Simulation summary

Compound; Symmetry; Case; Functional; Result; observed
SnNiLuLi; #216; (001) in-plane biaxial strain of +2%; HSE; "density 8.709 g/cm³; mean distance to the nearest neighbour 2.813 Å; shortest distance from Sn to its first shell of neighbours 2.813 Å; longest distance from Sn to its first shell of neighbours 2.813 Å; strain normal to the (001) plane -1.285 %"; -
YScO4; #8; -; r²SCAN; "density 4.672 g/cm³; mean distance to the nearest neighbour 1.920 Å; lattice constant a 6.687 Å; lattice constant b 3.558 Å; lattice constant c 5.945 Å; β of the conventional cell 96.06 °"; -
vacancy-ordered double perovskite rubidium hexabromotellurate; -; -; r²SCAN; "density 4.032 g/cm³; mean distance to the nearest neighbour 2.964 Å; lattice constant a 10.86 Å; mean distance from the Rb site to its 12 nearest neighbours 3.840 Å"; a = 10.713 Å (X-ray diffraction)
ordered Mg0.5Hg0.5O; #59; -; r²SCAN; "density 8.606 g/cm³; lattice constant a 3.206 Å"; -
W2HfC3; #164; -; r²SCAN; "density 14.70 g/cm³; mean distance to the nearest neighbour 2.205 Å; lattice constant a 3.136 Å; lattice constant c 7.721 Å; mean distance from the W site to its 6 nearest neighbours 2.195 Å"; -
W2Nb; #12; -; r²SCAN; "density 15.46 g/cm³; mean distance to the nearest neighbour 2.759 Å; lattice constant a 9.617 Å; lattice constant b 4.531 Å; lattice constant c 5.551 Å; β of the conventional cell 125.1 °"; -
Ba2ZnGe; Fm-3m; -; r²SCAN; "density 5.168 g/cm³; mean distance to the nearest neighbour 3.505 Å; lattice constant a 8.095 Å; mean distance from the Ge site to its 8 nearest neighbours 3.505 Å"; -
magnesium gallium selenide (MgGa2Se4); #111; -; r²SCAN; "density 4.488 g/cm³; mean distance to the nearest neighbour 2.451 Å; lattice constant a 5.485 Å; lattice constant c 5.900 Å; mean distance from the Ga site to its 4 nearest neighbours 2.432 Å"; -
In4P3Bi; #38; -; r²SCAN; "density 5.516 g/cm³; mean distance to the nearest neighbour 2.606 Å; lattice constant a 4.306 Å; lattice constant b 8.674 Å; lattice constant c 12.27 Å; mean distance from the P site to its 4 nearest neighbours 2.604 Å"; -
AlPtTa; #216; uniaxial strain ε = -2.4% along [110]; r²SCAN; "density 12.29 g/cm³; mean distance to the nearest neighbour 2.591 Å; shortest distance from Ta to its first shell of neighbours 2.594 Å; longest distance from Ta to its first shell of neighbours 2.618 Å; mean transverse strain 0.744 %"; -
IrAlS; Pmn21; -; r²SCAN; "density 8.536 g/cm³; mean distance to the nearest neighbour 2.352 Å; lattice constant a 2.921 Å; lattice constant b 5.431 Å; lattice constant c 6.162 Å; mean distance from the Al site to its 6 nearest neighbours 2.637 Å"; -
AuAgLa2Ba2Se2Te4; #38; -; GGA-PBEsol; "density 6.916 g/cm³; mean distance to the nearest neighbour 2.852 Å; lattice constant a 11.12 Å; lattice constant b 4.474 Å; lattice constant c 14.72 Å; mean distance from the La site to its 10 nearest neighbours 3.315 Å"; -